[SevenNet-l3i5 (machine-learned potential)] B₈MoW₃ in P3m1, #156: ΔEf = -0.4 eV per atom
[rev-vdW-DF2] F₄GeSn in P4/nmm, #129: ΔEf = -2.2 eV per atom
[PET-OMat-S (machine-learned potential)] Cd₂HgTe₃ in Imm2, #44: ΔEf = -0.4 eV per atom
[r2SCAN+rVV10] BiO₃Ru in R3c, #161 (remark: doubtful: it includes the strain energy of another functional's geometry): ΔEf = -1.2 eV per atom
[DFT (PBE)] Nb₃Sn in Pm3̄m, #221: ΔEf = -0.1 eV per atom; vs expt.: NbSn0.3333 (alloy, Pm-3n): formation enthalpy -21.59 kJ/mol (298 K, Knudsen effusion mass spectrometry at high temperature)
[PET-OMat-S (machine-learned potential)] AgAlCu₂ in F4̄3m, #216: ΔEf = -0.1 eV per atom
[DFT (PBEsol)] SrAl2HfO6 in P4/mmm: ΔEf = -3.1 eV per atom
[PET-OMat-S (machine-learned potential)] CoCuNi₂ in P6̄m2, #187: ΔEf = 0.0 eV per atom
[WC] MgCdZn2S4 in P3m1, P3m1 order with 10% unlike pairs (remark: doubtful: it includes the strain energy of another functional's geometry): ΔEf = -0.9 eV per atom
[DFT (PBEsol)] OsFe2Pt in P4/mmm: ΔEf = 0.1 eV per atom
[r2SCAN meta-GGA] C₂SiZr in P3m1, #156: ΔEf = -0.2 eV per atom
[DFT (PBEsol)] Ba2TaRuO6 in P4/mmm: ΔEf = -2.6 eV per atom
[PBE+D3(BJ)] NbS₂Se₂W in P6̄m2, #187: ΔEf = -0.9 eV per atom
[MACE-MPA-0+D3(BJ) (machine-learned potential)] AgInO₆Ti₂ in I4̄2m, #121: ΔEf = -2.3 eV per atom
[PBE+U] CoO₆Sc₂Sr₂ in Cmce, #64: ΔEf = -3.0 eV per atom
[revPBE] CoCuAl in I4mm: ΔEf = -0.2 eV per atom